MS2 predicts that FrCrS2 (R-3m, rhombohedral) has a ΔE_f of -1.0 eV atom⁻¹.
DFT (PBEsol) predicts that FeMnPtAu5 (Pmm2, orthorhombic) has a ΔE_f of 0.1 eV atom⁻¹.
r2SCAN meta-GGA predicts that Mg4Nb2O9 (P321, trigonal) (P321 order with 8% unlike pairs) has a ΔE_f of -2.9 eV atom⁻¹. Experiment gives Mg4Nb2O9 (P-3c1) a formation enthalpy of -4424 kJ/mol (powder, DSC heat of reaction of MgO with Nb2O5).
HSE06 hybrid DFT gives MnB (I4_1/amd, tetragonal) (remark: doubtful) a ΔE_f of -0.1 eV atom⁻¹. Experiment gives MnB (Pnma) a formation enthalpy of -75.31 kJ/mol (298 K).
PET-OMat-S (machine-learned potential) gives ordered Rb1.5Li0.5AgBi (Pm, monoclinic) a ΔE_f of -0.3 eV atom⁻¹.
r2SCAN meta-GGA gives ordered GeHgS0.5Te1.5 (P4/mmm, tetragonal) a ΔE_f of 0.0 eV atom⁻¹.
revTPSS predicts that BiSbSe3 (Cc, monoclinic) has a ΔE_f of -0.3 eV atom⁻¹.
r2SCAN meta-GGA predicts that BaZn2O3 (Immm, orthorhombic) has a ΔE_f of -2.1 eV atom⁻¹.
SevenNet-l3i5 (machine-learned potential) predicts that Ti5Fe (C2/m, monoclinic) has a ΔE_f of -0.1 eV atom⁻¹.
WC predicts that PbHg3STe3 (Pmm2, orthorhombic) (remark: doubtful: it includes the strain energy of another functional's geometry) has a ΔE_f of -0.2 eV atom⁻¹.
RPA@PBEsol predicts that Fe3Ni2 (P-3m1, trigonal) (remark: doubtful: it includes the strain energy of another functional's geometry) has a ΔE_f of 0.2 eV atom⁻¹.
r2SCAN meta-GGA gives GeC (P3m1, trigonal) (remark: doubtful: the cell isn't fully relaxed) a ΔE_f of 0.3 eV atom⁻¹.
PET-MAD-S 1.6 (machine-learned potential) predicts that BaGeBr6 (Fm-3m, cubic) has a ΔE_f of -1.2 eV atom⁻¹.
vdW-DF2 predicts that MgMnCu4Zn2 (P4/mmm, tetragonal) has a ΔE_f of 0.0 eV atom⁻¹.
HSE06 hybrid DFT predicts that GaBPAs (Pmm2) (remark: doubtful: it includes the strain energy of another functional's geometry) has a ΔE_f of -0.2 eV atom⁻¹.
r2SCAN meta-GGA predicts that EuPt (Cmcm, orthorhombic) (remark: doubtful: it includes the strain energy of another functional's geometry) has a ΔE_f of -1.1 eV atom⁻¹.